Computed values

wurtzite cadmium monoxide; DFT (r2SCAN); mean atomic volume: 16 Å³/atom [observed: CdO (Fm-3m): volume 12.94 Å³/atom (diffraction)]
Ga4BPAs4 [Imm2]; DFT (r2SCAN); mean atomic volume: 20 Å³/atom
MgIn2S4 [P63mc]; HSE06@PBE; calculated VBM–CBM gap: 1.5 eV
Ag$_{2}$B$_{2}$S$_{2}$TeSe [C2]; hybrid DFT (HSE06); calculated smallest direct gap: 2.290 eV
C8O4Se2 [Pca21], on the lattice of C8O4S2; DFT (LDA); electron effective mass: 2.70 m_0
Pd$_{3}$Au [Cmmm]; DFT-PBEsol; electronic density of states near the Fermi level (within about 0.2 eV): 1.491 states/eV per atom; Fermi-surface average of v$_{F}$: 2.757 10⁵ m/s; Voigt–Reuss–Hill shear modulus: 48.86 GPa; Young's modulus (Voigt–Reuss–Hill average): 135.3 GPa; Poisson's ratio (Voigt–Reuss–Hill average): 0.385; longitudinal wave velocity of the polycrystalline aggregate: 4.301 km s⁻¹
berndtite (stannic sulfide) [P$\bar{3}$m1], shear strain of +3.6% between the [1$\bar{1}$00] and [11$\bar{2}$0] directions; DFT (LDA); harmonic average of the effective mass of holes over crystal directions: 1.111 m_0
ZnHg$_{3}$STe$_{3}$ [R3m], shear strain of +5.4% between the [11$\bar{2}$0] and [0001] directions; hybrid DFT (HSE06); average distance from each atom to its closest neighbor: 2.595 Å; shortest Hg–neighbor distance in the first coordination shell: 2.600 Å; maximum first-shell Hg–neighbour separation r$_{max}$: 2.938 Å